First-principles data

rubidium manganate in Pnma, (001) facet; DFT (r2SCAN); electron work function: 3.5 eV
Pd13Te2 in P-1, (221) facet; DFT (r2SCAN); electron work function: 5.0 eV
InNbNi2 in Fm-3m, (221) facet, non-spin-polarized; DFT (r2SCAN); electron work function: 4.4 eV
Rh2NdP2 in P4/nmm, (111) facet; DFT (r2SCAN); electron work function: 4.1 eV
Fe5Co in Cmmm, (131) surface; DFT (r2SCAN); electron work function: 4.9 eV
EuH in Fm-3m, (100) facet; DFT (r2SCAN); electron work function: 3.0 eV
ZrGe2 in Cmcm, (131) surface; r2SCAN+rVV10; electron work function: 4.4 eV
MnP-type IrSi in Pnma, (010) surface; DFT-LDA; electron work function: 5.1 eV; vs experiment: IrSi (Pnma): work function 5.08 eV (photoemission in UHV)
AcC2 in I4/mmm, (110) surface; r2SCAN+rVV10; electron work function: 1.9 eV
orthorhombic perovskite SRO, (100) facet; DFT (r2SCAN); electron work function: 4.4 eV; vs experiment: SrRuO3 (perovskite, Pnma): work function 5.2 eV
LaMg2Ni in Cmcm, (010) surface, no spin; DFT (r2SCAN); electron work function: 2.6 eV
Ta3ZrN6 in Ia-3, (111) facet; DFT (r2SCAN); electron work function: 3.7 eV